Cs2ZnF4 (I4/mmm) was studied in B3PW91, where its calculated E_gap equals 7.11 eV. Ba3OS2 (P-3m1) was studied in HSE06, where its calculated E_gap equals 3.11 eV. Al2GeTe (I-42d) was studied in HSE06, where its calculated E_gap equals 1.63 eV. Within HSE06, Ba2LaBiO6 (R-3) is found to have a calculated E_gap of 3.65 eV. When Ba2LaBiO6 (C2/m) is measured, the band gap is 1.6 eV (optical absorption). Tl3NbSe4 (I-43m) was studied in PBEsol, where its calculated E_gap equals 1.85 eV. germanium(IV) sulfide (I-42d) was studied in HSEsol, where its calculated E_gap equals 3.61 eV. Experimentally, GeS2 (phase not stated) has a band gap of 3.4 eV. Within r2SCAN+D3(BJ)-ATM, CaSr3S4 (P4/mmm) ((100) in-plane biaxial strain of -1.5%) is found to have a calculated E_gap of 2.75 eV. Within LDA, LaZr2Ga2 (Fmmm) is found to have a calculated E_gap of 0.00 eV. LaPt5P (P4/mmm) was studied in HISS+SOC, where its calculated E_gap equals 0.00 eV. Mo2WRu3Ni6 (C2/m) ((001) in-plane biaxial strain of -1.2%) was studied in vdW-DF2, where its calculated E_gap equals 0.00 eV. Within rSCAN, KNbS2 (P-6m2) is found to have a calculated E_gap of 0.93 eV. Al3P2N (I-4m2) was studied in GW (G₀W₀@PBE), where its calculated E_gap equals 1.74 eV. Ni3S (Cmcm) (+4.5% equibiaxial strain in (001), other strain components zero) was studied in OFR2, where its calculated E_gap equals 0.00 eV. chalcopyrite CdSnSb2 was studied in r²SCAN, where its calculated E_gap equals 0.00 eV. Within DD-RSH-CAM+SOC, MgAl2SnO6 (P-3m1) (cell parameters taken from MgGa2SnO6) is found to have a calculated E_gap of 2.94 eV. Within RS-DDH, Cs2TaOBr4Cl (I4mm) is found to have a calculated E_gap of 4.55 eV.